| Compound | Space group | Theory | Bulk modulus [GPa] | lab value |
|---|---|---|---|---|
| titanium cobalt silicide (Ti$_4$Co$_7$Si$_6$) | #229 | DFT-r2SCAN | 207 | - |
| magnesium zinc selenide (MgZn$_7$Se$_8$) | #216 | DFT-r2SCAN | 63 | - |
| La4SiO2 | Cmcm | r2SCAN+rVV10 | 83 | - |
| BaGa$_2$SiS$_6$ | #1 | DFT-r2SCAN | 37 | - |
| titanium aluminum carbide (TiAl$_3$C$_3$) | #194 | DFT-r2SCAN | 193 | - |
| bismuth iron oxide (Bi$_3$FeO$_7$) | #4 | r2SCAN+U | 102 | - |
| barium indium arsenide (BaInAs) | #62 | r2SCAN+rVV10 | 40 | - |
| copper indium sulfide (Cu$_2$InS$_3$) | #43 | DFT-r2SCAN | 78 | - |
| inverse spinel Zn$_2$SnO$_4$ | #74 | r2SCAN+rVV10 | 168 | Zn2SnO4 (inverse cubic spinel, Fd-3m): bulk modulus 150 GPa (300 K, high-pressure synchrotron powder XRD) |
| molybdenum ruthenium boride (Mo$_2$RuB$_2$) | #58 | DFT-r2SCAN | 318 | - |
| ScCrAsO$_6$ | #9 | r2SCAN+U | 190 | - |
| scandium iridium silicide (Sc$_3$IrSi$_3$) | #12 | DFT-r2SCAN | 128 | - |
| cubic Pt$_3$Al | - | DFT-r2SCAN | 248 | - |
| cobalt germanide (CoGe$_2$) | #225 | DFT-r2SCAN | 140 | - |
| cobalt niobium oxide (CoNbO$_4$) | #12 | r2SCAN+rVV10 | 200 | - |
| lithium rhenium oxide (Li$_4$ReO$_5$) | #87 | DFT-r2SCAN | 88 | - |
| sodium copper phosphide (Na$_2$CuP) | #63 | r2SCAN+rVV10 | 39 | - |
| LaNi2Al5 | Immm | DFT-r2SCAN | 102 | - |
| calcium ruthenium silicide (CaRuSi) | #129 | DFT-r2SCAN | 73 | - |
| magnesium titanium nitride (MgTi$_2$N$_3$) | #164 | DFT-r2SCAN | 240 | - |
| antiperovskite Sr3SnO | Pm-3m | DFT-r2SCAN | 49 | - |
| MgZn$_2$(AsO$_4$)$_2$ | #14 | DFT-r2SCAN | 75 | - |
| K2CuF4 | Cmce | r2SCAN+U | 44 | K2CuF4 (tetragonal): bulk modulus 37.63 GPa (298 K, adiabatic, Hill average of measured single-crystal constants, Brillouin scattering) |
| nickel iron sulfide (NiFeS$_4$) | #14 | DFT-r2SCAN | 116 | - |